Calculations on the orthorhombic WTa₁₁(010) surface (space group Cmmm, orthorhombic) (thickness t = 13.9 Å) with HSE06 yield a density of states within about 0.2 eV of the Fermi level of 0.997 states/eV per atom.
With LDA, we obtain for a Cd dopant on an Al site (next to 4 As) in tetragonal ordered AlP₀.₂₅As₀.₇₅ (space group P4̄m2, tetragonal) (substitution level 1/16) (remark: doubtful: it includes the strain energy of another functional's geometry) a substitution energy of 1.6 eV.
With revTPSS, we obtain for rhombohedral Sr₂BaSi₃O₉ (space group R3m, rhombohedral) a hole mass (harmonic mean over directions) of 1.536 m_e.
Calculations on monoclinic Sn₅BaTe₆ (space group C2/m, monoclinic) with OFR2 yield a hole mass (harmonic mean over directions) of 0.116 m_e.
Calculations on a neutral Li interstitial in AlCl3 (space group R-3) (32-atom cell, Al-rich) with r2SCAN+rVV10 (remark: doubtful) yield a formation energy of 1.0 eV.
Experiment gives Fe2Sr2OS2F2 (I4/mmm) an ordered moment of 3.3 μB (for Fe, 12 K, neutron powder diffraction). Calculations on tetragonal Fe₂Sr₂OS₂F₂ (space group I4/mmm, tetragonal) with r2SCAN yield a density of states within about 0.4 eV of the Fermi level of 0.265 states/eV per atom, a spin polarisation near the Fermi level of -56.50 % and a largest spin moment on one atom of 3.509 μB.
With optB86b-vdW, we obtain for hexagonal Ti₄C₂GeSn (space group P6̄m2, hexagonal) a density of states within about 0.4 eV of the Fermi level of 0.457 states/eV per atom.
With HSE12s, we obtain for a freestanding sheet of Bi₂Sb₂S₃Se₃ (remark: doubtful) an electron affinity of 4.6 eV.
Calculations on a neutral I vacancy defect (next to 1 I and 3 Sr) in triclinic SrI₄ (space group P1̄, triclinic) (30 atoms/cell) with r2SCAN+D4 yield a net spin moment of the cell of 1 μB and a largest spin moment on one atom of 0.432 μB.
Calculations on the (0001) surface of V3Se4 (space group P63/m) (5.0 Å film) with r2SCAN yield a surface energy of 0.7 J/m².
Calculations on a neutral Sc vacancy defect in tetragonal ZnTiSc₂N (space group P4/mmm, tetragonal) (30-atom supercell, referenced to the pure elements) with r2SCAN yield a formation energy of 3.3 eV.
With r2SCAN, we obtain for a Si dopant on a P site in orthorhombic Al₅GaPAs₅ (space group Pmm2, orthorhombic) (substitution level 1/4) a substitution energy of 2.4 eV.
With PBEsol+SOC, we obtain for tetragonal Cu₈Y₃PrP₈ (space group I4mm, tetragonal) a density of states within about 0.4 eV of the Fermi level of 0.505 states/eV per atom, a largest spin moment on one atom of 1.948 μB and a largest orbital moment on one atom, in size of 1.655 μB.
Calculations on triclinic Cd₂AuAg₃O₈ (space group P1̄, triclinic) with r2SCAN (remark: doubtful) yield a hole mass (harmonic mean over directions) of 3.909 m_e.
With PBEsol, we obtain for a Cd dopant on a Mg site (12-fold site) in tetragonal Al₂Mg₆Ba (space group P4/mmm, tetragonal) (substitution level 1/48) a substitution energy of -0.4 eV.
With r2SCAN, we obtain for In substituting for Pb in Ca5Pb3 (space group P63/mcm) (1 in 12) (remark: doubtful) a substitution energy of 0.5 eV.
With PBEsol, we obtain for the (111) surface of Sc6Al2O (space group Fm-3m) (15.2 Å film) a work function of 3.9 eV.
With PBEsol, we obtain for the monoclinic GaIn₃PAs₃(010) surface (space group Cm, monoclinic) (thickness t = 4.2 Å) an ionization potential of 5.2 eV.
Calculations on the trigonal Pb₂SrTe₃(112̄0) surface (space group P3̄m1, trigonal) (thickness t = 11.5 Å) with PBEsol yield a surface energy of 0.5 J/m².
With WC, we obtain for Cd substituting for Ti in rhombohedral BaTiO3 (space group R3m) (1 in 7) (remark: doubtful: it includes the strain energy of another functional's geometry) a substitution energy of 9.5 eV.
Calculations on tetragonal AgPtK₅O₂ (space group P4/mmm, tetragonal) with PBEsol yield a volume of 29 Å³ per atom.
With BEEF-vdW, we obtain for the rhombohedral CuNi₂Co(112̄0) surface (space group R3̄m, rhombohedral) (thickness t = 7.4 Å) a net magnetic moment of 0.7 μB per atom.
Calculations on a Bi dopant on a Sn site (site 2 of 2) in tetragonal Sn₃Mg (space group I4/mmm, tetragonal) (substitution level 1/24) with HSE06 yield a substitution energy of 0.1 eV.
With r2SCAN+D3(BJ), we obtain for monoclinic MoHfO₅ (space group C2/c, monoclinic) a mean electron effective mass of 1.34 electron masses.